- Lu2ZrN3 (No. 164), (10-12) surface: DFT (r2SCAN) specific surface energy 1.4 J/m^2
- LiBaMgGaS4 (No. 82): DFT (r2SCAN) electronic dielectric constant 4.55, lowest optical phonon frequency at Γ 99 1/cm, ω_max(Γ) with LO–TO splitting 410 1/cm, mean infrared-active phonon frequency 179 1/cm
- LiCaTiTaO6 (No. 4): DFT (r2SCAN) ρ_calc 5.53 g/cm3, decomposition energy (negative if stable) 13 meV per atom, atomization energy per atom 6.53 eV atom⁻¹
- NiIr2Sn3 (No. 187): DFT (r2SCAN) ρ_calc 12.43 g/cm3, decomposition energy (negative if stable) 210 meV per atom, atomization energy per atom 4.83 eV atom⁻¹, DOS at EF 0.51 per eV per atom
- ZnSc6S4 (No. 63): r²SCAN, from the optical spectrum free-carrier plasma energy 2.54 eV
- Cs2GeCl4 (No. 62): r²SCAN+rVV10 cell volume per atom 34 Å³ per atom
- PtSe2 (No. 176): hybrid DFT (HSE06) cell volume per atom 22 Å³ per atom [experimental value: PtSe2 (P-3m1): volume 20.18 Å³/atom (diffraction)]
- AlSnF5 (No. 14): HSE06, on the structure from r²SCAN, of the electrons alone, at long wavelengths HSE06 birefringence 0.023, HSE06 refractive index 1.581
- SmHgW2O8 (No. 2): r²SCAN+rVV10 ρ_calc 7.80 g/cm3, decomposition energy (negative if stable) 42 meV per atom
- MgSn4Se5 (No. 87): hybrid DFT (HSE06) calculated E_gap 0.6 eV
- Ti3Sn7O20 (Cmmm): Boltzmann equation in r²SCAN relative coherence contribution to the lattice thermal conductivity at 300 K (BTE, r2SCAN) 5.00 %, highest-to-lowest directional ratio of lattice thermal conductivity κl at 300 K obtained by solving the BTE with r2SCAN force constants 1.28, smallest principal value of the lattice thermal conductivity tensor at 300 K from the Boltzmann transport equation with r²SCAN 14.59 W/(m K), mean ratio of phonon line width to phonon frequency at 300 K (DFT-BTE, r2SCAN) 1.50 %, mean phonon thermal conductivity at 300 K calculated with the r2SCAN functional 16.2 W/(m K)
- 2H-SnS2 (No. 164): r²SCAN with the gap of HSE06, with independent particles 193 nm k value of the film 2.08, film refractive index at 193 nm 3.02
- MgGeAs2 (No. 33), (120) surface: DFT (r2SCAN) specific surface energy 0.6 J/m^2
- KUS3 (Cmcm): r²SCAN with independent particles and HSE06's gap, where absorption reaches 1 per μm optical absorption edge taken at α = 1 μm⁻¹ 2.20 eV
- CsTaO3 (No. 57): PBE0 (remark: without LO-TO splitting) ω_max(Γ) 960 1/cm
- Be3MoN4 (No. 215): hybrid DFT (HSE06) ΔHf -0.8 eV atom⁻¹